Computed values

| Compound | Symmetry | Case | Theory | Volume [Å³ per atom] | lab value |
|---|---|---|---|---|---|
| C2 Se2 Zn1 | Pc | under 6 GPa | PET-MAD-S 1.6 (machine-learned potential) | 14.4 | - |
| Br2Cl3F3 | Cm | -3.6% uniaxial strain along [010] | PET-MAD-S 1.6+D3(BJ) (machine-learned potential) | 20.2 | - |
| Li2NbTaO6 | R3 | - | DFT (PBE) | 11.5 | - |
| vanadium mononitride | P63mc | (0001) in-plane biaxial strain of +1.5% | optB88-vdW | 10.9 | unstrained VN (Fm-3m): volume = 8.79 Å³/atom (diffraction) |
| Nb2Mo5 | Fmmm | -1% uniaxial strain along [100] | DFT (PBEsol) | 15.8 | - |
| zinc germanium nitride | P-6m2 | - | PBE+D3(BJ) | 12.9 | ZnGeN2 (Pna21): volume = 11.40 Å³/atom (diffraction) |
| α-mercurous molybdate | C2/c | +1.6% strain applied along the [001] axis | rev-vdW-DF2 | 16.6 | - |
| Ir1 O4 Ti1 | Cmmm | - | PW91 | 10.8 | - |
| Bi3SbS3Te3 | R3m | -1% uniaxial strain along [1-100] | PBE+D3(BJ) | 28.6 | - |
| Ni1 Ru1 | R-3m | - | PET-MAD-S 1.6 (machine-learned potential) | 12.1 | - |
| Cu1 F4 Sb1 | Cmmm | under 2 GPa | PET-MAD-S 1.6 (machine-learned potential) | 14.5 | - |
| As1 B2 Ga2 Sb3 | Pm | - | rev-vdW-DF2 | 22.9 | - |
| Ge1 Ni3 Pt1 Si3 | Pm | (001) in-plane biaxial strain of -1% | DFT (PBEsol) | 12.8 | - |
| InGaN2 | P3m1 | - | AM05 | 13.6 | - |
| C5 Ge1 Si4 Sn2 | Pm | +0.5% strain applied along the [100] axis | DFT (PBE) | 13.9 | - |
| Cd1 O2 Zn1 | Cm | 54% unlike-species pairs, P1 ordering | MACE-MPA-0 (machine-learned potential) | 14.5 | - |
| VTa2NbO8 | Cmm2 | - | SevenNet-0 (machine-learned potential) | 12.1 | - |
| B1 Cr2 Hf4 N1 | P-3m1 | - | DFT (PBE) | 15.8 | - |
| Mo1 Si6 W2 | C2/m | - | DFT (PBEsol) | 13.4 | - |
| C3 N1 Ti4 | R-3m | - | DFT (PBE) | 10.0 | - |
| Cr1 Mo2 N4 W1 | P3m1 | (0001) in-plane biaxial strain of -1.5% | MACE-MPA-0 (machine-learned potential) | 9.5 | - |
| Cu1 Li2 Sb1 | F-43m | (001) in-plane biaxial strain of +2% | WC | 15.9 | - |
| Fe3 Sb1 | Pm-3m | - | DFT (PBEsol) | 13.4 | - |
| alpha-titanium aluminum carbide 312 | - | +1.5% strain applied along the [0001] axis | WC | 12.7 | - |